Computed values

| Compound | Symmetry | System | Method | Remark | Volume [Å^3/atom] | experiment |
|---|---|---|---|---|---|---|
| Sn₃Ge₄Si₅ | P3m1, no. 156 | -1.5% biaxial strain in the (0001) plane | DFT-PBEsol | - | 23.7 | - |
| Hf₃MoN₄ | Pmn2₁, no. 31 | +2.4% uniaxial strain along [001] | PET-MAD-S 1.6 (machine-learned potential) | - | 11.5 | - |
| Ga₂AsCl | P6̄m2, no. 187 | - | rev-vdW-DF2 | - | 30.6 | - |
| AlB₇N₈ | Imm2, no. 44 | at 4 GPa | PBE+D3(BJ) | - | 8.7 | - |
| RbOH | Cmcm | -2% biaxial strain in the (001) plane | revPBE | doubtful: it relaxed to a cell whose proportions differ from the given one's by over 8% | 20.4 | - |
| MgZnO2 | P3m1 | - | DFT-PBE | - | 12.3 | - |
| GaAlO₃ | I4/mcm, no. 140 | - | DFT-PBE | - | 9.8 | - |
| Fe2CoNiB4 | Pm | - | DFT-PBE | - | 7.9 | - |
| Na4Au2CS | Amm2 | - | PBE+D3(BJ) | - | 18.9 | - |
| 2H delafossite CuGaO₂ | - | - | PET-OMat-S (machine-learned potential) | - | 11.4 | CuGaO2 (R-3m): volume = 11.32 Å³/atom (diffraction) |
| InTaSe₄ | P6̄m2, no. 187 | - | r2SCAN+D3(BJ) | - | 23.7 | - |
| SnSi₂O₆ | C2, no. 5 | - | PET-OMAD-S (machine-learned potential) | - | 14.2 | - |
| CdZnSSe | P3m1 | -0.75% biaxial strain in the (0001) plane | PET-OMat-S (machine-learned potential) | - | 24.6 | - |
| monoclinic Li₂ZrO₃ | - | - | DFT-PBE | - | 10.4 | - |
| Li₆CSe | P6̄m2, no. 187 | at 12 GPa | PET-OMat-S (machine-learned potential) | - | 10.8 | - |
| hexagonal NiSe | P6₃/mmc, no. 194 | -1% biaxial strain in the (11-20) plane | PET-MAD-S 1.6 (machine-learned potential) | - | 15.0 | unstrained NiSe (P63/mmc): volume = 15.55 Å³/atom (diffraction) |
| L12 MnZn₃ | Pm3̄m, no. 221 | - | DFT-r2SCAN | not the ground state; doubtful | 13.9 | volume = 14.38 Å³/atom (diffraction) |
| HgSnAsBi | R3m, no. 160 | at 2 GPa | DFT-PBE | - | 33.6 | - |
| NbWO₅ | I4mm, no. 107 | at 8 GPa | PET-OMAD-S (machine-learned potential) | - | 17.1 | - |
| CaAl₂ | I4/mmm, no. 139 | - | DFT-PBEsol | - | 21.7 | CaAl2 (Fd-3m): volume = 21.49 Å³/atom (diffraction) |
| Cu₄In₃GaO₈ | C2/m, no. 12 | - | MACE-MPA-0+D3(BJ) (machine-learned potential) | - | 13.3 | - |
| In₂PAs | P3m1, no. 156 | - | CHGNet 0.3.0 (machine-learned potential) | - | 28.0 | - |
| AlN | - | - | PET-MAD-S 1.6+D3(BJ) (machine-learned potential) | - | 10.3 | volume = 10.43 Å³/atom (diffraction) |
| SnGe₇Si₄ | P3m1, no. 156 | - | PET-MAD-S 1.6 (machine-learned potential) | - | 22.9 | - |
| alpha-CuInSe₂ | - | at 2 GPa | DFT-PBEsol | - | 23.4 | CuInSe2 (I-42d) at ambient pressure: volume = 24.30 Å³/atom (293 K, diffraction) |
| Ge₂HfN₄ | Cc, no. 9 | +1% biaxial strain in the (100) plane | DFT-PBEsol | - | 11.9 | - |
| Zn₂SeTe | P4̄m2, no. 115 | - | PET-OMAD-S (machine-learned potential) | - | 25.1 | - |
| RePd₉ | P6̄m2, no. 187 | - | PET-OMat-S (machine-learned potential) | - | 15.3 | - |
| Ru₅Rh | P3̄m1, no. 164 | +2.4% biaxial strain in the (0001) plane | AM05 | - | 13.9 | - |
| ZnIn₂O₄ | I4/mmm, no. 139 | - | DFT-PBEsol | - | 11.9 | - |
| AuSn₂ | Fm3̄m, no. 225 | - | CHGNet 0.3.0 (machine-learned potential) | - | 26.4 | AuSn2 (Pbca): volume = 23.72 Å³/atom (diffraction) |
| InBi | P4/nmm, no. 129 | - | PET-OMat-S (machine-learned potential) | - | 31.4 | volume = 29.88 Å³/atom (diffraction) |